Computed values

Task: estimate the SevenNet-l3i5 (machine-learned potential) result for Y2TaNbO8 [C2] (+2% biaxial strain in the (001) plane, other dimensions held).
Answer: energy relative to the unstrained cell 8.458 meV/atom and mean in-plane stress, positive in tension 4.992 GPa

Q: What does rev-vdW-DF2 give for WSnTe<sub>4</sub> [P3m1] (at 1.5 GPa)?
A: The volume is 27 Å³ per atom.

Q: What does GGA-PBE give for InGa3NSb3 [R3m]?
A: The volume is 26 Å³ per atom.

Task: estimate the PBE+U result for CdVFeO<sub>4</sub> [Pnma].
Answer: net moment 0.0 μB per atom

Q: What does r2SCAN+D3(BJ) give for ordered Sb<sub>2</sub>Se<sub>0.5</sub>Te<sub>2.5</sub> [P1] (+1% biaxial strain in the (100) plane)?
A: The volume is 32 Å³ per atom.

Task: estimate the MACE-MPA-0 (machine-learned potential) result for Si-XII (remark: doubtful: this method may have relaxed the cell to another structure than the given one).
Answer: shear modulus (Hill average) 49.91 GPa, Young's modulus (Hill average) 119.8 GPa, energy relative to the lonsdaleite structure 142.5 meV/atom, Poisson's ratio (Hill average) 0.201, Vickers hardness (empirical estimate) 7.537 GPa and longitudinal speed of sound in a polycrystal 7.254 km/s
Experimentally, Si (Fd-3m) has a shear modulus of 68.1 GPa (treated as isotropic solid), a Young's modulus of 179 GPa, a Poisson's ratio of 0.27 (single crystal, in (100) plane) and a Vickers hardness of 12 GPa. Experimentally, Si (diamond structure, Fd-3m) has a longitudinal speed of sound of 8433 m/s, or 8.433 km/s.

Q: What does MACE-MPA-0 (machine-learned potential) give for MnGa4 [Im-3m] (+1.2% biaxial strain in the (001) plane)?
A: The energy relative to the unstrained cell is 2.166 meV/atom and the mean in-plane stress, positive in tension is 1.587 GPa.

Task: estimate the PW91 result for 4H-Ge (+2% biaxial strain in the (0001) plane, other dimensions held).
Answer: lowest optical phonon at the zone centre (negative if imaginary) 46.46 cm⁻¹

Q: What does LDA give for VMoSe<sub>3</sub>S [P3m1]?
A: The density of states at the Fermi level is 0.505 states/eV per atom, the spin polarisation near the Fermi level is -13.67 % and the largest spin moment on one atom is 0.391 μB.

Q: What does HSE06@PBE give for ordered Ge<sub>1.5</sub>Si<sub>1.5</sub>N<sub>4</sub> [Pm] (-3% biaxial strain in the (001) plane, other dimensions held)?
A: The computed band gap is 5.1 eV.

Q: What does GGA-PBE give for MgZnSSe [Pmm2] (+2% uniaxial strain along [001], other dimensions held)?
A: The mean electron mass is 0.17 electron masses.

Q: What does GGA-PBEsol give for NaSb [P21/c] (-1.6% biaxial strain in the (100) plane)?
A: The volume is 28 Å³ per atom.
In experiments on unstrained NaSb (P21/c), the volume is 29.80 Å³/atom (diffraction).

Q: What does GGA-PBEsol give for Hf<sub>5</sub>ZrN<sub>6</sub> [P2/m] (-0.5% uniaxial strain along [010])?
A: The volume is 11 Å³ per atom.

Task: estimate the EAM (force field) result for ordered W<sub>0.6</sub>Mo<sub>0.4</sub> [C2/m] (-0.8% biaxial strain in the (001) plane).
Answer: energy relative to the unstrained cell 3.369 meV/atom and mean in-plane stress, positive in tension -4.285 GPa

Task: estimate the PBE+D3 result for ordered KCl<sub>0.75</sub>Br<sub>0.25</sub> [R-3m].
Answer: elastic constant C13 10.81 GPa, elastic constant C33 22.85 GPa and elastic constant C44 11.39 GPa

Task: estimate the r²SCAN result for PaBr<sub>4</sub> [I4<sub>1</sub>/amd].
Answer: net moment 0.2 μB per atom

Q: What does PBE+D3(BJ) give for AuScCl<sub>4</sub> [C2/m] (at 1.5 GPa)?
A: The longest distance from Cl to its first shell of neighbours is 2.619 Å and the change in volume is -9.470 %.

Q: What does r²SCAN give for Na<sub>3</sub>PaF<sub>8</sub> [I4/mmm] (+1.2% uniaxial strain along [001])?
A: The energy relative to the unstrained cell is 0.554 meV/atom and the uniaxial stress, positive in tension is 1.111 GPa.

Task: estimate the LDA result for a sheet of GeSb<sub>2</sub>SeTe<sub>3</sub> (-1.5% biaxial strain in its plane) (remark: doubtful).
Answer: electron affinity 4.7 eV

Task: estimate the GGA-PBEsol result for Pb3S2Se [I4/mmm] (+1% biaxial strain in the (001) plane, other dimensions held).
Answer: computed band gap 0.2 eV

Q: What does LAK give for a sheet of WTe2?
A: The lowest optical phonon at the zone centre (negative if imaginary) is 120.5 cm⁻¹.

Task: estimate the GGA-PBE result for Sb<sub>2</sub>AlP<sub>2</sub>As [P3m1] (remark: without LO-TO splitting).
Answer: top optical phonon 489 cm⁻¹

Q: What does GGA-PBEsol give for Sb2Ga2P3Cl3 [Pmm2]?
A: The volume is 23 Å³ per atom.

Task: estimate the GGA-PBEsol result for La5Pb3C [P63/mcm] (remark: doubtful).
Answer: density of states within about 0.4 eV of the Fermi level 0.902 states/eV per atom